According to GFN1-xTB (tight binding), AsGa5P4 (R3m, No. 160) (remark: without LO-TO splitting) has an ω_max(Γ) of 340 1/cm.
At the r2SCAN level, Fe3Pb (P63/mmc, No. 194) (remark: without LO-TO splitting) shows an ω_max(Γ) of 249 1/cm.
At the PBEsol level, Co4P4S3Se (R3, No. 146) (+2.4% biaxial strain in the (10-10) plane, other dimensions held) (remark: without LO-TO splitting) shows an ω_max(Γ) of 440 1/cm.
According to PET-OMat-S (machine-learned potential), AuLa3 (P4/mmm, No. 123) (remark: without LO-TO splitting) has an ω_max(Γ) of 93 1/cm.
According to PBEsol, AuInIrZr (F-43m, No. 216) (remark: without LO-TO splitting) has an ω_max(Γ) of 164 1/cm.
According to r²SCAN+D3(BJ), InO4P (Cmcm, No. 63) (on the lattice of BiPO4) (remark: without LO-TO splitting) has an ω_max(Γ) of 1001 1/cm.
According to r2SCAN, Ge3Pb4Si (P3m1, No. 156) (-2.25% biaxial strain in the (10-10) plane) (remark: without LO-TO splitting) has an ω_max(Γ) of 346 1/cm.
At the HSE06 level, Ga2AlBSb4 (P3m1) (remark: without LO-TO splitting) shows an ω_max(Γ) of 547 1/cm.
According to r2SCAN, SSe2TeZn4 (I-42m, No. 121) (-3% uniaxial strain along [001], other dimensions held) (remark: without LO-TO splitting) has an ω_max(Γ) of 309 1/cm.
According to r2SCAN, Ag2MgSe3SnTe (Cm, No. 8) (remark: without LO-TO splitting) has an ω_max(Γ) of 275 1/cm.
Experiment gives Mg2SiO4 (spinel, Fd-3m) a highest zone-centre phonon of 837 cm⁻¹ (powder, micro-Raman). At the PBEsol level, Mg2SiO4 (Cmc21) (remark: without LO-TO splitting) shows an ω_max(Γ) of 875 1/cm.
According to PBEsol, AuMgSi2Sr (I-4m2, No. 119) (remark: without LO-TO splitting) has an ω_max(Γ) of 411 1/cm.
At the Tersoff (force field) level, CSi5 (P3m1, No. 156) (-1.6% biaxial strain in the (0001) plane) (remark: without LO-TO splitting) shows an ω_max(Γ) of 845 1/cm.
At the r²SCAN+D3(BJ) level, Mg2SnSiN4 (I-42m) (at 8 GPa) (remark: without LO-TO splitting) shows an ω_max(Γ) of 839 1/cm.
According to PET-OMAD-S (machine-learned potential), Al2InP3 (Imm2, No. 44) (remark: without LO-TO splitting) has an ω_max(Γ) of 433 1/cm.
According to r2SCAN, Al5TaTi2 (Pmmm, No. 47) (remark: without LO-TO splitting) has an ω_max(Γ) of 364 1/cm.
Experimentally, BaMoO4 (I41/a) has a highest zone-centre phonon of 892 cm⁻¹ (spontaneous Raman). At the PBEsol level, scheelite-type BaMoO4 (I41/a, No. 88) (remark: without LO-TO splitting) shows an ω_max(Γ) of 886 1/cm.
At the r2SCAN level, Cu2SeSnTe3Zn (Cm, No. 8) (+3% biaxial strain in the (001) plane, other dimensions held) (remark: without LO-TO splitting) shows an ω_max(Γ) of 187 1/cm.
According to HSE06, CSc3Si (Pm-3m, No. 221) (remark: without LO-TO splitting) has an ω_max(Γ) of 567 1/cm.
According to SevenNet-0 (machine-learned potential), Cd2S3TeZn2 (Cm, No. 8) (remark: without LO-TO splitting) has an ω_max(Γ) of 255 1/cm.
At the PET-OMat-S (machine-learned potential) level, Cr3Hf2Pt (R-3m, No. 166) (remark: without LO-TO splitting) shows an ω_max(Γ) of 287 1/cm.
According to PBEsol, KGaO2 (Pna21) (remark: without LO-TO splitting) has an ω_max(Γ) of 757 1/cm.
According to r2SCAN, Ag2HgS4Sn (I-42m, No. 121) (+0.5% uniaxial strain along [001]) (remark: without LO-TO splitting) has an ω_max(Γ) of 335 1/cm.
According to SevenNet-l3i5 (machine-learned potential), NiV (Cmmm, No. 65) (remark: without LO-TO splitting) has an ω_max(Γ) of 304 1/cm.
According to HSE06, Al2Ba3MoO9 (P-3m1, No. 164) (at 6 GPa) (remark: without LO-TO splitting) has an ω_max(Γ) of 795 1/cm.
At the PET-OMat-S (machine-learned potential) level, Ni5Zr (Cmmm, No. 65) (remark: without LO-TO splitting) shows an ω_max(Γ) of 254 1/cm.
At the SG4 level, Ti2InO (P63/mmc) (remark: without LO-TO splitting) shows an ω_max(Γ) of 480 1/cm.
According to HSE06, CHf2Sb (P63/mmc, No. 194) (remark: without LO-TO splitting) has an ω_max(Γ) of 574 1/cm.
At the PET-OMat-S (machine-learned potential) level, AgCd2BO4 (I-42m) (remark: without LO-TO splitting) shows an ω_max(Γ) of 791 1/cm.
According to PET-MAD-S 1.6 (machine-learned potential), IrMo (P4/mmm, No. 123) (on the lattice of VIr) (remark: without LO-TO splitting) has an ω_max(Γ) of 221 1/cm.
According to HSE06, PPbSr (P4/nmm, No. 129) (remark: without LO-TO splitting) has an ω_max(Γ) of 330 1/cm.
At the PBEsol level, NiTi2W (Fm-3m, No. 225) (+1.5% uniaxial strain along [001]) (remark: without LO-TO splitting) shows an ω_max(Γ) of 283 1/cm.